DFT results

According to DFT-PBE, rhombohedral barium titanate in #160 (biaxial ε∥ = -1.5%, (0001) plane) has a V/N of 13 Å^3/atom. Experiment gives unstrained BaTiO3 (R3m) a volume of 12.83 Å³/atom (diffraction). According to SevenNet-0 (machine-learned potential), Re2FeB2 in P4/mbm (remark: doubtful: it relaxed to a cell whose proportions differ from the given one's by over 8%) has a V/N of 10 Å^3/atom. At the PET-OMAD-S (machine-learned potential) level, MgZnW2O8 in P2 (+0.5% uniaxial strain along [001]) shows a V/N of 11 Å^3/atom. At the DFT-PBEsol level, Ni7Si4 in #187 (biaxial ε∥ = -0.5%, (0001) plane) shows a V/N of 11 Å^3/atom. According to PET-OMat-S+D3(BJ) (machine-learned potential), ScGa3O6 in #8 has a V/N of 11 Å^3/atom. According to r²SCAN+D3(BJ)-ATM, Cs2SnBrI5 in #107 has a V/N of 43 Å^3/atom. According to DFT (LDA), NaSi2N3 in #36 has a V/N of 10 Å^3/atom. In experiments on it, the volume is 10.59 Å³/atom (293 K, diffraction). According to rev-vdW-DF2, MgSnO2 in #38 has a V/N of 14 Å^3/atom. At the GFN1-xTB (tight binding) level, AlGa3P3N in #160 shows a V/N of 20 Å^3/atom. According to MS2, niobium iron antimonide half-Heusler has a V/N of 17 Å^3/atom. According to MACE-MPA-0 (machine-learned potential), NiMn in #166 has a V/N of 11 Å^3/atom. Experimentally, NiMn (P4/mmm) has a volume of 11.89 Å³/atom (diffraction). According to DFT-PBE, Cu2ZnSnS4 in I-4 (-0.8% uniaxial strain along [001]) has a V/N of 20 Å^3/atom. In experiments on unstrained Cu2ZnSnS4 (I-4), the volume is 20.02 Å³/atom (293 K, diffraction). According to DFT-PBEsol, Ta4GaTe4Se4 in #216 has a V/N of 24 Å^3/atom. In experiments on it, the volume is 24.51 Å³/atom (295 K, diffraction). According to PET-OMAD-S (machine-learned potential), Ta2GeC in #71 has a V/N of 15 Å^3/atom. At the SevenNet-0 (machine-learned potential) level, WCu in R-3m (-1.5% biaxial strain in the (0001) plane) shows a V/N of 14 Å^3/atom. At the MACE-MPA-0 (machine-learned potential) level, La3YO6 in P3m1 shows a V/N of 16 Å^3/atom.